crystal  space group  theory  result  measured
theta-copper dialuminide  I4/mcm, no. 140  DFT (LDA)  bulk modulus B0 116 GPa  bulk modulus 113.4 GPa (4.2 K, ultrasonic pulse-echo)
K₂SO₄ (potassium sulphate)  Pnma, no. 62  vdW-DF3-opt2  cell volume per atom 15.1 Å³/atom  volume 15.17 Å³/atom (50 K, diffraction)
tetragonal potassium dioxide  -  rVV10  cell volume per atom 16.5 Å³/atom  volume 18.16 Å³/atom (diffraction)
scheelite-type europium(II) tungstate  -  BLYP  μ_spin(Eu) 6.65 Bohr magnetons; μ_spin(W) 0.06 Bohr magnetons  -